Compound  Symmetry  System  measured  Theory  Result
defect chalcopyrite HgGa2Se4  I-4  on the r2SCAN+rVV10 structure  band gap 1.95 eV (defect chalcopyrite, 298 K)  PBE0  calculated energy gap 2.50 eV
1T-HfTe2  P-3m1  -  a = 3.95, c = 6.69 Å (1T)  r2SCAN+D3  cell parameter a 3.977 Å; lattice parameter c 6.758 Å
layered perovskite Sr2RuO4  I4/mmm  -  -  MS2  net magnetic moment μ 0.29 Bohr magnetons per atom
orthorhombic CuGeO3  Pmma  -  -  PBEsol  static dielectric constant 9.1
cubic scandium(III) oxide  Ia-3  structure from r2SCAN relaxation  band gap 6.0 eV (cubic)  CAM-B3LYP  calculated energy gap 8.91 eV
GaCd2AgS4  Pmn2_1  -  a = 8.139, b = 6.939, c = 6.601 Å (on the paper's own axes)  LDA  cell parameter a 7.958 Å; length of lattice vector b 6.805 Å; lattice parameter c 6.507 Å
kieserite-type FeSO4·H2O  -  -  a = 7.04, b = 7.576, c = 7.745 Å (single crystal, 113 K, single-crystal XRD, on the paper's own axes)  vdW-DF3-opt2  cell parameter a 6.962 Å; length of lattice vector b 7.648 Å; lattice parameter c 7.568 Å; crystallographic angle β 116.27 degrees
hafnium tin carbide MAX phase  P6_3/mmc  -  a = 3.32, c = 14.388 Å  r2SCAN+rVV10  cell parameter a 3.317 Å; lattice parameter c 14.398 Å